First-principles data

crystal	symmetry	case	method	remark	average volume per atom [Å³ per atom]	measured
triclinic AgSb2Cl12	No. 2	-	r²SCAN+D3(BJ)	-	26	-
monoclinic MgAg2SiTeSe3	No. 9	-	DFT-r2SCAN	-	27	-
trigonal Sr2TeCl2	No. 164	-	rev-vdW-DF2	-	32	-
hexagonal CsPbCO3F	No. 187	-	DFT-r2SCAN	-	18	volume 18.35 Å³/atom (293 K, diffraction)
MnCo7	P-6m2	-	DFT-PBEsol	doubtful	10	-
Zr2W3TiC6	P4mm	-	DFT-PBEsol	-	11	-
trigonal ZrSn2Se6	No. 162	-	r²SCAN+D3(BJ)	-	27	-
triclinic C6H9N5Pd	No. 2	at a pressure of 4 GPa	r²SCAN+D3(BJ)	-	8	C6H9N5Pd (P-1) at ambient pressure: volume 10.02 Å³/atom (150 K, diffraction)
triclinic Mg2Sb2O7	No. 2	-	SevenNet-0+D3(BJ) (machine-learned potential)	doubtful	12	-
trigonal RbMoTeO6	No. 149	-	DFT-r2SCAN	-	17	-
LiHf2N3	P-3m1	-	DFT-r2SCAN	-	11	-
tetragonal In2AsB2P5	No. 119	-	PET-OMat-S (machine-learned potential)	doubtful: it relaxed to a cell whose proportions differ from the given one's by over 8%	19	-
triclinic Pb2Cd2SnSe5	No. 1	-	MACE-MPA-0 (machine-learned potential)	-	27	-
monoclinic Lu2SSe2	No. 12	C2/m-type ordering	DFT-r2SCAN	-	27	-
tetragonal RuCo3Pt2Ni2	No. 115	at a pressure of 4 GPa	MACE-MPA-0 (machine-learned potential)	-	13	-
tetragonal Ti4O5	No. 87	(001)-plane biaxial strain: +2%	DFT-r2SCAN	-	10	-